DFT results

compound	space group	case	method	remark	result	measured
TaSiC<sub>2</sub>	P6<sub>3</sub>mc	-	PBEsol	-	density of states within about 0.2 eV of the Fermi energy 0.339 states/eV per atom	-
Ti<sub>2</sub>Mo<sub>2</sub>CN	I-4m2	at 6 GPa	RPBE	-	density of states within about 0.2 eV of the Fermi energy 0.827 states/eV per atom	-
LaSO	Cmce	-0.75% uniaxial strain along [100]	r²SCAN	without LO-TO splitting	highest optical phonon frequency at Γ 503 cm-1	unstrained LaSO (Cmce): highest zone-centre phonon = 498 cm⁻¹ (powder, Raman)
Sr<sub>3</sub>Mo<sub>2</sub>CoO<sub>9</sub>	Cmcm	-	r²SCAN	-	largest on-site spin moment 2.450 μ_B	-
Sb<sub>2</sub>S<sub>3</sub>	R-3m	-1.2% biaxial strain in the (0001) plane	HSE06	-	calculated minimum vertical band gap 0.583 eV	unstrained Sb2S3 (Pnma): smallest direct gap = 1.72 eV (single crystal, direct, optical absorption)
Ti<sub>2</sub>PdZn	P4/mmm	-	SCAN	-	density of states within about 0.2 eV of the Fermi energy 0.940 states/eV per atom; average Fermi velocity 2.893 10⁵ m/s	-
SnPtSe<sub>4</sub>	-	two-dimensional crystal	PBE	-	calculated minimum vertical band gap 1.267 eV	-
Ta<sub>3</sub>CN<sub>2</sub>	Imm2	Imm2 order with 50% unlike pairs	revTPSS	-	density of states within about 0.4 eV of the Fermi energy 0.395 states/eV per atom	-